Experiment gives MgZnO2 (alloy, P63mc) a band gap of 4.5 eV (film). With DFT (LDA), we obtain for MgZnO₂ in R3m, rhombohedral (at p = 4 GPa) a calculated smallest direct gap of 1.628 eV.

Measurements on unstrained Al2O3 (θ, C2/m) find a band gap of 7.4 eV. With DFT-PBEsol, we obtain for θ-aluminum(III) oxide in C2/m, monoclinic (-1.5% [010] uniaxial strain) a calculated band gap of 4.6 eV.

Calculations on Ta₅Al in Cmmm, orthorhombic with SevenNet-l3i5 (machine-learned potential) (remark: doubtful: it relaxed to a cell whose proportions differ from the given one's by over 8%) yield a shear modulus (Hill average) of 26.72 GPa, a Young's modulus (Hill average) of 76.57 GPa, a Poisson's ratio (Hill average) of 0.433, a longitudinal speed of sound in a polycrystal of 3.947 km/s, a transverse speed of sound in a polycrystal of 1.361 km/s and an elastic Debye temperature of 176.2 K.

Calculations on Cd₄MgTe₅ in R3̄m, rhombohedral with hybrid DFT (HSE06) yield a density of states within about 0.2 eV of the Fermi level of 0.272 states/eV per atom.

With PET-OMat-S (machine-learned potential), we obtain for SrMg3Ag2 in P6/mmm (remark: without LO-TO splitting) a top optical phonon of 306 cm-1.

Calculations on Tl₃FBr₂ in Immm, orthorhombic with DD-RSH-CAM yield a calculated smallest direct gap of 3.505 eV.

As measured, CdAl2Te4 (I-4) has a density of 5.1 g/cm³ (defect chalcopyrite, structure uncertain) and a = 6.011, c = 12.21 Å (defect chalcopyrite, 298 K, structure uncertain). With DFT (r2SCAN), we obtain for defect chalcopyrite CdAl₂Te₄ in I4̄, tetragonal a density of 4.856 g/cm³, a mean distance to the nearest neighbour of 2.666 Å, a lattice constant a of 6.244 Å, a lattice constant c of 11.87 Å and a mean distance from the Cd site to its 4 nearest neighbours of 2.844 Å.

With DFT-PBEsol, we obtain for GeSi₃ in Cmcm, orthorhombic a bulk modulus of 87 GPa.

With hybrid DFT (HSE06), we obtain for LiCd₂GaO₄ in I4̄2m, tetragonal a calculated band gap of 2.5 eV.

Calculations on FeAgO₄ in I4̄, tetragonal (lattice fixed to that of RuAgO₄) with optB86b-vdW yield a net moment of 0.2 μB/atom.

Calculations on Cs₂K₂Mg₄Bi₃Sb in I4mm, tetragonal with DFT (r2SCAN) yield a volume of 37 Å³/atom.

With hybrid DFT (HSE06), we obtain for InAlPSb in Pmm2, orthorhombic a calculated smallest direct gap of 0.931 eV.

Calculations on CsNa2LaCl6 in R3 (on the lattice of CsNa2YCl6) with DFT (r2SCAN) yield a static permittivity of 6.

Calculations on Ni₃RhZr₈ in P422, tetragonal with hybrid DFT (HSE06) yield a density of states within about 0.4 eV of the Fermi level of 0.797 states/eV per atom, a shear modulus (Hill average) of 12.07 GPa, a Young's modulus (Hill average) of 35.11 GPa, a highest zone-centre vibration of the computed cell of 217.2 cm⁻¹, an energy of mixing from RhZr2 and NiZr2 in the I4/mcm structure of -4.017 meV/atom and a Poisson's ratio (Hill average) of 0.454.

With DFT-PBEsol, we obtain for SrZn3Al in I4mm a bulk modulus of 58 GPa.

With hybrid DFT (HSE06), we obtain for Al₆P₂AsSb₃ in P3m1, trigonal (lattice fixed to that of Ga₆P₂AsSb₃) a calculated band gap of 1.0 eV.

Calculations on Sc6Sn2C in Fm-3m (on the lattice of Sc6Sn2O) with DFT (LDA) yield a density of states within about 0.2 eV of the Fermi level of 0.934 states/eV per atom.

Calculations on LaYSc₂Au₄Si₄ in C2/m, monoclinic with PET-OMAD-S (machine-learned potential) yield a shear modulus (Hill average) of 46.90 GPa, a Young's modulus (Hill average) of 122.2 GPa, a Poisson's ratio (Hill average) of 0.302, a longitudinal speed of sound in a polycrystal of 4.352 km/s, a transverse speed of sound in a polycrystal of 2.316 km/s and an elastic Debye temperature of 287.3 K.

Calculations on TaNiGa in F-43m with PET-OMat-S (machine-learned potential) yield a volume of 16 Å³/atom.

Calculations on Ti₄MgC₂P in P6̄m2, hexagonal with hybrid DFT (HSE06) yield a lowest optical phonon at the zone centre (negative if imaginary) of 109.3 cm⁻¹.

When AgAlO2 (β, cristobalite type) is measured, the band gap is 2.95 eV. With DFT-PBEsol, we obtain for silver aluminium oxide in I4̄2d, tetragonal a calculated band gap of 0.6 eV.

With PET-OMat-S+D3(BJ) (machine-learned potential), we obtain for Al₃PSb₂ in P3m1, trigonal a lowest optical phonon at the zone centre (negative if imaginary) of 32.44 cm⁻¹.

With evGW0@r²SCAN, we obtain for NaMoTl2F6 in Fm-3m a calculated band gap of 3.8 eV.

With mTASK, we obtain for MgCu₂SiSeTe₃ in Cm, monoclinic (+2.25% equibiaxial strain in (001), other strain components zero) a calculated band gap of 1.7 eV.